First-principles data

r2SCAN+rVV10 predicts that Y3Sn6N11 (yttrium tin nitride) (No. 100) has a density of 5.87 g/cm³, an E_hull (compound itself excluded from the hull) of 331 meV atom⁻¹ and a cohesion energy of 4.63 eV atom⁻¹.
DFT (r2SCAN) gives ZrCu2Cd intermetallic (No. 225) a density of 8.58 g/cm³, an E_hull (compound itself excluded from the hull) of 2 meV atom⁻¹, a cohesion energy of 3.81 eV atom⁻¹ and a D(EF) of 0.33 per eV per atom.
HSE06 with spin-orbit coupling where it matters, over all directions predicts that orthorhombic magnesium silicon nitride (No. 33) has a CBM effective mass of 0.38 m_e.
r2SCAN+rVV10 predicts that RbAu2Bi4 intermetallic (No. 136) has a net magnetic moment μ of 0.00 Bohr magnetons per atom.
DFT (r2SCAN) predicts that Zr8Ge7OsO32 (I-4) has a formation energy from the elements of -2.70 eV atom⁻¹.
derived from HSE06, and from the study of doping limits (r2SCAN+rVV10, against HSE06's band edges) gives TbSbTe3 (R3m) a Fermi energy range ΔEF between the two doping limits of 0.70 eV.
r2SCAN, harmonic predicts that TiTa2C2 (titanium tantalum carbide) (No. 15) has a frequency of the lowest-lying optic mode at the Brillouin-zone centre (r²SCAN, imaginary taken as negative) of 109 cm⁻¹, a highest Γ-point phonon frequency without LO-TO splitting (r2SCAN) of 717 cm⁻¹, an ω_min at cell-doubling q-points (r2SCAN, negative if imaginary) of 40 cm⁻¹, a largest imaginary phonon frequency (r2SCAN, given as negative, 0 if none) of 0 cm⁻¹, an ω_max (r2SCAN) of 717 cm⁻¹ and a mode-averaged phonon frequency ω_avg from the r2SCAN meta-GGA of 364 cm⁻¹.
DFT (r2SCAN) gives ordered Mg2.5Zn0.5N2 (No. 59) a formation energy from the elements of -0.70 eV atom⁻¹.
DFT (r2SCAN) predicts that Zr3Cu4Si4 (zirconium copper silicide) (No. 71) has a cell volume per atom of 14.8 Å3/atom.
DFT (r2SCAN) gives Y11Al20CrO48 (yttrium aluminum chromium oxide) (No. 22) (remark: the magnetic order is undecided) a net magnetic moment μ of 0.04 Bohr magnetons per atom.
DFT (r2SCAN) predicts that alpha-sodium metavanadate (No. 15) has a theoretical min. direct gap of 3.65 eV. Measurements on NaVO3 (C2/c) find a band gap of 3.1 eV (powder, 295 K, diffuse reflectance).
PBE0 predicts that Zr7Mo(P2O7)8 (P-1) has a density of 2.95 g/cm³ and an E_hull (compound itself excluded from the hull) of 8 meV atom⁻¹.
r2SCAN+rVV10, against HSE06's band edges predicts that Al on Mg's site in zinc-blende MgSe (F-43m) has a depth of the donor charge transition level from the CBM of 0.29 eV and a depth ΔE of the deepest defect level from the closer of Ec and Ev of 0.29 eV.
DFT (r2SCAN) gives YCoSn intermetallic (No. 62) a formation energy from the elements of -0.50 eV atom⁻¹.
DFT (r2SCAN) gives the (001) surface of Fe4Ni5Zn (Pmmm) (remark: on the Ni side of (001), S next to Ni, H to Fe and Ni) a r2SCAN energy of H2S fragments coadsorbed on neighboring sites of -2.23 eV.
a fit to the RPA's screening (on r2SCAN's bands) predicts that Ge4 O9 Sn1 (No. 5) has an inverse screening length of 1.36 Å⁻¹.
a search for surface states (r2SCAN) predicts that Cu2 Hg1 S3 Si1 Te1 (No. 8) (remark: may differ on a face or cut of like energy; a learned potential puts a cut that couldn't be used 0.07 J/m² lower; a narrow gap among heavy atoms, without spin-orbit coupling) has a theoretical extension of empty surface states into the gap from the conduction band edge of 0.00 eV, a theoretical extension of filled surface states into the gap from the valence band edge of 0.00 eV and a theoretical portion of the bandgap spanned by surface states of 0.00 eV.
DD-RSH-CAM gives NaSi (C2/c) a theoretical Eg^dir − Eg (DD-RSH-CAM) of 0.10 eV.
r2SCAN+rVV10 gives ordered Mg0.4Cd0.2Zn0.4Se (001) (No. 119) a surface energy γ of 0.63 J/m2.
DFT (r2SCAN) gives Ta5Au (Cmmm) a density of 17.15 g/cm³, an E_hull (compound itself excluded from the hull) of 58 meV atom⁻¹, a cohesion energy of 7.23 eV atom⁻¹ and a D(EF) of 0.89 per eV per atom.
DFT (r2SCAN) predicts that Zr2TaC2 (Pmmm) has a formation energy from the elements of -0.70 eV atom⁻¹.
DFT (r2SCAN) gives β-Ti2Se a formation energy from the elements of -0.92 eV atom⁻¹.
r2SCAN+rVV10 predicts that the (21-30) face of Ag5Ga intermetallic (No. 189) has a surface energy γ of 1.22 J/m2.
DFT (r2SCAN) predicts that the (301) face of Y2MgNi2 intermetallic (No. 127) (non-spin-polarized) has a workfunction of 3.16 eV.